Simulation summary

Formula  Symmetry  Case  Method  Remark  Result  measured
MgHgGe₂P₄  I-4, No. 82  uniaxial strain ∥ [001]: -1.2%  HSE06 hybrid DFT  -  calculated VBM–CBM gap 1.86 eV  -
Na₂HgSnCl₆  R3, No. 146  -  HSE06 hybrid DFT  doubtful: it includes the strain energy of another functional's geometry  E_f -1.25 eV per atom  -
Ga2SiSe  I-42d  -  PBEsol+D3  -  hole effective mass mh* harmonically averaged over directions 0.174 m_e; Hill-averaged shear modulus GH 33.63 GPa; modulus of elasticity (Hill average) 86.36 GPa; stiffness matrix element C11 95.12 GPa; stiffness matrix element C12 54.37 GPa  -
Pb4Se3Te  Pmmm  -  DFT (PBEsol)  -  volume per atom 29.7 Å3/atom  -
Au₈Ag  I4/mmm, No. 139  uniaxial strain ∥ [110]: +1%  HISS  -  calculated VBM–CBM gap 0.00 eV  -
Ti₄Mo₃  C2/m, No. 12  +3% (100) biaxial strain, out-of-plane dimension fixed  SevenNet-l3i5 (machine-learned potential)  -  strain-induced change in total energy 28.12 meV/atom; mean biaxial stress (tension positive) 8.772 GPa  -
UNCl  P4/nmm, No. 129  [001] axis strained by +3%, remaining dimensions unchanged  HSE06 hybrid DFT  -  magnetic moment per atom 0.67 μ_B/atom  -
Pt2ZrTeSe5  Cm  -  r2SCAN meta-GGA  -  calculated lowest direct band-gap energy E_dir 0.867 eV  -
MgIr₂Ga₂  P4/mbm, No. 127  at a pressure of 3 GPa  r2SCAN meta-GGA  -  calculated VBM–CBM gap 0.00 eV  -
TiMn₂Ga  Fm-3m, No. 225  -  SevenNet-0 (machine-learned potential)  -  volume per atom 13.2 Å3/atom  -
Si₃C₂Sn  P3m1, No. 156  (0001) plane strained biaxially by -0.75%  MACE-MPA-0 (machine-learned potential)  -  strain-induced change in total energy 0.983 meV/atom; mean biaxial stress (tension positive) -1.328 GPa  -
high-temperature hexagonal BaAl₂O₄  -  (0001) plane strained biaxially by +1.2%  HSE06 hybrid DFT  doubtful  hole effective mass mh* harmonically averaged over directions 2.744 m_e  -
Sc₂Mo₂BC₂  P1, No. 1  -  HSE03  -  volume per atom 13.3 Å3/atom  -
ReNi₅Al  P4/mmm, No. 123  -  PET-OMat-S (machine-learned potential)  -  E_f -0.05 eV per atom  -
A15 Cr₃Ge  -  (111) plane strained biaxially by -1.5%  DFT (PBEsol)  -  strain-induced change in total energy 8.675 meV/atom; mean biaxial stress (tension positive) -7.485 GPa  -
Lu₂S₃  Pnma, No. 62  uniaxial strain ∥ [001]: +2%  DFT (PBEsol)  -  volume per atom 19.7 Å3/atom  -
Zn₂Ga₂S₂Se₃  P-3m1, No. 164  -  PET-MAD-S 1.6+D3(BJ) (machine-learned potential)  -  lowest zone-center optical phonon frequency (negative if imaginary) -54.75 cm^-1  -
W4Se5S3  Cm  -  GLLB-SC  -  hole effective mass mh* harmonically averaged over directions 0.831 m_e  -
Rb₂SnCl₄  C2/m, No. 12  -  r2SCAN meta-GGA  -  E_f -1.75 eV per atom  -
CaRh₃Sn₂  P6/mmm, No. 191  -  r2SCAN+SOC  -  E_f -0.57 eV per atom  -
LiBa₄Bi₃O₁₂  Im-3m, No. 229  uniaxial strain ∥ [111]: -1%  r2SCAN meta-GGA  -  volume per atom 15.3 Å3/atom  -
InGa₃As₂Bi₂  Pmm2, No. 25  -  DFT-LDA  doubtful: it includes the strain energy of another functional's geometry  E_f -0.06 eV per atom  -
Ba4RuAu  C2/m  -  DFT (PBEsol)  -  B0 13 GPa  -
BaCdBiF  P4/nmm, No. 129  -  HSE06 hybrid DFT  -  ρ 7.309 g/cm^3; average nearest-neighbor distance 2.854 Å; a-axis length 4.676 Å; c lattice constant 9.929 Å; mean distance between the cadmium site and the 8 closest atoms 3.156 Å  -
NbTeSe  P-3m1  -  r2SCAN+D3(BJ)  -  ρ 6.779 g/cm^3; average nearest-neighbor distance 2.682 Å; a-axis length 3.579 Å; c lattice constant 26.46 Å; mean distance between the niobium site and the 6 closest atoms 2.699 Å  -
In₅AlN₃Sb₃  P3m1, No. 156  -  r2SCAN meta-GGA  -  ρ 6.146 g/cm^3; average nearest-neighbor distance 2.362 Å; a-axis length 3.651 Å; c lattice constant 23.60 Å; mean distance between the antimony site and the 4 closest atoms 3.017 Å  -
Zr₂BP  Cmcm, No. 63  -  PET-OMat-S (machine-learned potential)  -  lowest zone-center optical phonon frequency (negative if imaginary) 63.02 cm^-1  -
Fe₃Ni₇  C2/m, No. 12  -  DFT (PBEsol)  -  E_f -0.06 eV per atom  -
SrB2S4  R-3  -  BEEF-vdW  -  volume per atom 23.3 Å3/atom  volume 21.93 Å³/atom (diffraction)
Ba4GaTaO8  Cmmm  -  MACE-MPA-0 (machine-learned potential)  -  volume per atom 16.3 Å3/atom  -
RbInTe  Cmcm  -  HSE06 hybrid DFT  doubtful  calculated VBM–CBM gap 0.23 eV  -
CrIr3Ru2  Amm2  -1.5% uniaxial strain along [010]  vdW-DF3-opt1  -  DOS within ~0.2 eV of EF 0.766 states/eV per atom  -